| crystal | space group | method | magnetic moment [μB per atom] | experiment |
|---|---|---|---|---|
| α-Fe2O(PO4) | - | r²SCAN+U | 0.00 | - |
| FeCoAl2 | #139 | r²SCAN | 0.00 | - |
| Li2MoO3 | #12 | r²SCAN+U | 0.00 | - |
| Ni2MnPtO8 | #10 | r²SCAN+U | 0.25 | - |
| VNiCuZn | #99 | r²SCAN | 0.00 | - |
| YCo3P2 | C2/m | r²SCAN | 0.00 | - |
| CoGaV3Se8 | R3m | r²SCAN | 0.00 | - |
| US2Cl2 | #12 | r²SCAN+rVV10 | 0.00 | - |
| Fe3Co | #10 | r²SCAN | 2.45 | Fe0.75Co0.25 (alloy, Im-3m): saturation moment per atom = 2.45 μB (magnetization) |
| Co2N | #60 | r²SCAN | 0.00 | - |
| CoNi2InN | P4/mmm | r²SCAN | 0.26 | - |
| Ti3TaPd2 | #123 | r²SCAN | 0.00 | - |
| TlAgFeBr4 | #82 | r²SCAN+U+rVV10 | 0.57 | - |
| MoMnNi2 | #139 | r²SCAN | 0.00 | - |
| La2MnCdAs2O2 | #115 | r²SCAN | 0.00 | - |
| MnPtAuZn | #119 | r²SCAN | 0.00 | - |
| Ag2ZrF7 | #15 | r²SCAN | 0.10 | - |
| NiPtF6 | #163 | r²SCAN+U | 0.25 | NiPtF6 (phase not stated): saturation moment per atom = 0.138 μB (4.2 K) |
| Mg2V3O8 | P63mc | r²SCAN+U | 0.23 | - |
| La4Au3In | Pmm2 | r²SCAN | 0.04 | - |
| AgMoCl6 | #2 | r²SCAN+U+rVV10 | 0.00 | - |
| FePO4·2H2O | P21/c | r²SCAN+U | 0.00 | - |
| VAl5 | #182 | r²SCAN | 0.00 | - |
| MnNi9Sn2 | #123 | r²SCAN | 0.56 | - |
| Sc2CoGaC | P4/mmm | r²SCAN | 0.00 | - |
| Na2SrU2O7 | #139 | r²SCAN+U | 0.00 | - |
| FeCuSn4 | #140 | r²SCAN | 0.00 | - |
| Sc5Bi2As | #62 | r²SCAN | 0.11 | - |
| Na3Rh2USe6 | C2/m | r²SCAN | 0.00 | - |
| BaRhV2O8 | #147 | r²SCAN | 0.00 | - |
| Cs3Pu2Br9 | P-3m1 | r²SCAN+U | 0.00 | - |
| RbNaIrCl6 | P312 | r²SCAN+rVV10 | 0.00 | - |